DFT results

In the lab, PbTeO3 (C2/c) shows a volume of 17.79 Å³/atom (diffraction). According to r2SCAN+rVV10, lead(II) tellurite (space group #11) has a volume per atom of 17 A^3/atom.
According to r2SCAN+D4, BiCdO2(IO3) (space group #39) has a volume per atom of 18 A^3/atom.
In the lab, KTlO (C2/m) shows a volume of 23.41 Å³/atom (diffraction). According to r2SCAN+rVV10, KTlO (space group F-43m) has a volume per atom of 24 A^3/atom.
At the r2SCAN level, Re2BeSi (space group #99) shows a volume per atom of 12 A^3/atom.